Simulation summary

| Formula | Symmetry | Case | Functional | Remark | Result | expt. |
|---|---|---|---|---|---|---|
| monoclinic TaNb2VO8 | No. 10 | (100) plane strained biaxially by -1.5% | DFT-PBE | doubtful | density of states within about 0.4 eV of the Fermi level 0.439 states/eV per atom; largest spin moment on one atom 1.506 μB; energy relative to the unstrained cell 3.976 meV/atom; mean in-plane stress, positive in tension -3.484 GPa | - |
| hexagonal Cu3Te2Se | No. 187 | - | DFT-PBE | - | density of states within about 0.4 eV of the Fermi level 0.357 states/eV per atom | - |
| hexagonal scandium | No. 191 | - | DFT-PBE | - | density of states within about 0.4 eV of the Fermi level 1.818 states/eV per atom; shear modulus (Hill average) 27.32 GPa; Young's modulus (Hill average) 70.14 GPa; energy relative to the hcp structure 57.20 meV/atom; Poisson's ratio (Hill average) 0.284; longitudinal speed of sound in a polycrystal 5.449 km/s | Sc (P63/mmc): Young's modulus = 74.4 GPa (CRC handbook value), longitudinal speed of sound = 5.57 km/s (polycrystal, transducer transit time); Sc (α, P63/mmc): Poisson's ratio = 0.279; Sc (α, close-packed hexagonal, P63/mmc): shear modulus = 29.1 GPa (300 K) |
| monoclinic GaIn5Sb6 | No. 12 | sheared by +1.2% between the [010] and [001] axes | DFT-PBE | doubtful | density of states within about 0.4 eV of the Fermi level 0.554 states/eV per atom | - |
| trigonal Mo3TiSe3Te5 | No. 156 | - | SCAN | - | density of states within about 0.4 eV of the Fermi level 0.277 states/eV per atom | - |
| trigonal PtSi5C5Sn | No. 156 | uniaxial strain ε = +0.8% along [1-100] | DFT-PBEsol | - | density of states within about 0.4 eV of the Fermi level 0.124 states/eV per atom; energy relative to the unstrained cell 0.678 meV/atom; uniaxial stress, positive in tension 2.282 GPa | - |
| AgCuMn2As2 | Pm | - | DFT (LDA) | - | density of states within about 0.4 eV of the Fermi level 0.433 states/eV per atom; largest spin moment on one atom 3.759 μB | - |
| orthorhombic Pt2CoFe | No. 65 | - | optB88-vdW | - | density of states within about 0.4 eV of the Fermi level 1.001 states/eV per atom; spin polarisation near the Fermi level -48.97 %; largest spin moment on one atom 2.949 μB | - |
| orthorhombic WHf3O8 | No. 65 | (001) plane strained biaxially by -1% | DFT-PBE | doubtful | density of states within about 0.4 eV of the Fermi level 0.528 states/eV per atom | - |
| CSi3 | Pm | - | DFT (r2SCAN) | - | density of states within about 0.4 eV of the Fermi level 0.165 states/eV per atom | - |
| monoclinic copper(I) tetrathiophosphate | No. 6 | - | WC | - | density of states within about 0.4 eV of the Fermi level 0.425 states/eV per atom | - |
| trigonal Sn2CoAu | No. 156 | - | DFT-PBEsol | - | density of states within about 0.4 eV of the Fermi level 0.666 states/eV per atom | - |
| orthorhombic Si8CGe7 | No. 38 | under uniaxial strain of +2% in the [100] direction, other dimensions fixed | DFT-PBE | - | density of states within about 0.4 eV of the Fermi level 0.066 states/eV per atom | - |
| orthorhombic TaNbSi4 | No. 51 | - | DFT (LDA) | - | density of states within about 0.4 eV of the Fermi level 0.389 states/eV per atom | - |
| WNb3S7Se | P3m1 | +1% biaxial strain in the (0001) plane, other dimensions held | revTPSS | doubtful | density of states within about 0.4 eV of the Fermi level 0.526 states/eV per atom | - |
| orthorhombic VNbN2 | No. 51 | - | vdW-DF-cx | - | density of states within about 0.4 eV of the Fermi level 0.338 states/eV per atom | - |
| HfPtTi | Pnma | at 10 GPa | r²SCAN+D3(BJ) | - | density of states within about 0.4 eV of the Fermi level 0.742 states/eV per atom | - |
| In6GaP5As2 | I4mm | +1.6% biaxial strain in the (001) plane | DFT (r2SCAN) | doubtful: the average over energy may be far from the value at the Fermi level itself, and can even change the other way | density of states within about 0.4 eV of the Fermi level 0.427 states/eV per atom | - |
| rhombohedral AlRu8W3 | No. 160 | at the lattice parameters of Nb3Ru8Al | DFT-PBEsol | - | density of states within about 0.4 eV of the Fermi level 1.189 states/eV per atom | - |
| Fe2CoPt | Amm2 | -1.5% uniaxial strain along [001] | DFT (r2SCAN) | - | density of states within about 0.4 eV of the Fermi level 0.821 states/eV per atom; spin polarisation near the Fermi level -67.71 %; largest spin moment on one atom 3.138 μB | - |
| orthorhombic elemental silicon | No. 63 | - | SCC-DFTB (tight binding) | doubtful: the k-mesh, or the interpolation on it, may be too coarse | density of states within about 0.4 eV of the Fermi level 0.462 states/eV per atom | - |
| TaNbC2 | P3m1 | - | DFT-PBEsol | doubtful | density of states within about 0.4 eV of the Fermi level 0.445 states/eV per atom | - |
| hexagonal NbFe2 | No. 194 | at the lattice parameters of Fe2Mo | DFT-PBEsol | - | density of states within about 0.4 eV of the Fermi level 1.253 states/eV per atom; largest spin moment on one atom 0.500 μB | - |
| HfMoSi4 | Cmme | - | optB88-vdW | doubtful | density of states within about 0.4 eV of the Fermi level 0.316 states/eV per atom | - |